Calculated properties

[GGA-PBEsol] TaNbGe (P3m1): formation energy = 0.0 eV/atom
[r²SCAN] TiTaSi2 (P4/mmm): formation energy = -0.3 eV/atom
[GGA-PBEsol] HfNbC2 (P4/mmm): formation energy = -0.8 eV/atom
[PET-MAD-S 1.6 (machine-learned potential)] TiSiC2 (P3m1): formation energy = -0.3 eV/atom
[GGA-PBE] NbAgCuAl (P4mm): formation energy = -0.1 eV/atom
[BLYP] LiIrAl2 (Fm-3m): formation energy = -0.8 eV/atom
[GGA-PBEsol] LaSi2Ge2 (P-3m1): formation energy = -0.3 eV/atom
[AM05] CaCu5 (P6/mmm): formation energy = -0.1 eV/atom
[AM05] Ru2CuAl (I-4m2): formation energy = -0.1 eV/atom
[GGA-PBE] Pt2GeSi (P4mm) (remark: doubtful: it includes the strain energy of another functional's geometry): formation energy = -0.5 eV/atom
[GGA-PBEsol] Hg2ZnSe3 (P3m1): formation energy = -0.3 eV/atom
[GGA-PBEsol] LuAuSn (F-43m): formation energy = -0.8 eV/atom
[GGA-PBEsol] Na3LiO2 (Pn-3m): formation energy = -1.3 eV/atom
[MACE-MPA-0 (machine-learned potential)] WVC2 (P-4m2): formation energy = 0.2 eV/atom
[GGA-PBEsol] θ-TaN (P-6m2): formation energy = -1.3 eV/atom; vs lab value: TaN (hexagonal): formation enthalpy -251 kJ/mol, or -1.3 eV/atom (298 K)
[GGA-PBEsol] CrSi2 (P6422): formation energy = -0.5 eV/atom; vs lab value: formation enthalpy -23 kcal/mol (298 K)
[GGA-PBE] ZrSi2N3 (P-3m1) (remark: doubtful: it includes the strain energy of another functional's geometry): formation energy = -0.6 eV/atom
[GGA-PBE] NaZnGe (P4/nmm): formation energy = -0.1 eV/atom
[vdW-DF] B19 MoPt: formation energy = -0.3 eV/atom
[GGA-PBEsol] TiTaGe2 (R-3m): formation energy = -0.3 eV/atom
[GGA-PBEsol] L12 Pd3Sn: formation energy = -0.5 eV/atom
[GGA-PBEsol] TaGeSi (I4mm): formation energy = -0.4 eV/atom
[LAK] NaNCO (R3m): formation energy = -1.1 eV/atom; vs lab value: formation enthalpy -405 kJ/mol, or -1.05 eV/atom (298.15 K, critically evaluated thermochemical data)
[GGA-PBE] GaAl2Sb2As (I-4m2): formation energy = -0.2 eV/atom
[GGA-PBEsol] Ti2NbCN2 (I4mm): formation energy = -1.4 eV/atom
[GGA-PBE] NbTaMo (I4mm): formation energy = -0.1 eV/atom
[GGA-PBEsol] HfVNb2N4 (P-6m2): formation energy = -1.4 eV/atom
[PET-OMAD-S (machine-learned potential)] InAl2P2Sb (I-4m2): formation energy = -0.3 eV/atom
[r²SCAN] TiWSi (P3m1): formation energy = 0.1 eV/atom
[r²SCAN+rVV10] HfSnTe4 (I-4) (remark: doubtful: it includes the strain energy of another functional's geometry): formation energy = -0.3 eV/atom
[r²SCAN] Ti2CGe MAX phase: formation energy = -0.9 eV/atom
[LDA] Cu2ScGaO4 (R-3m), (2,2) superlattice (remark: doubtful: it includes the strain energy of another functional's geometry): formation energy = -2.1 eV/atom